Pd (space group R-3m) / PBEsol / volume: 14.6 A^3/atom [observed: Pd (Fm-3m): volume 14.75 Å³/atom (diffraction)]